Computed values

formula  symmetry  system  method  result  measured
2H-silicon carbide  -  -  GFN1-xTB (tight binding)  energy relative to zinc blende 40.91 meV per atom  -
Fe$_{2}$CoNi  P4/mmm, No. 123  ε$_{biax}$ = +1% in the (100) plane, all other strains zero  DFT (PBEsol)  computed energy gap 0.00 eV  -
diamond-cubic germanium  Fd-3m, No. 227  -  DFT (r2SCAN)  atomic volume 22.9 Å³/atom  volume 22.63 Å³/atom (diffraction)
MnFe$_{2}$  P-3m1, No. 164  -  PET-OMat-S (machine-learned potential)  atomic volume 11.2 Å³/atom  -